How well do first-principles methods describe Ba3CaRu2O9 (P63/mmc)?

Lattice constant a
- calculated, DFT-r2SCAN: 5.917 Å
- experiment: 5.9 Å (diffraction)

Lattice constant c
- calculated, DFT-r2SCAN: 14.34 Å
- experiment: 14.57 Å (diffraction)

Volume
- calculated, DFT-r2SCAN: 14.69 Å³/atom
- experiment: 14.64 Å³/atom (diffraction)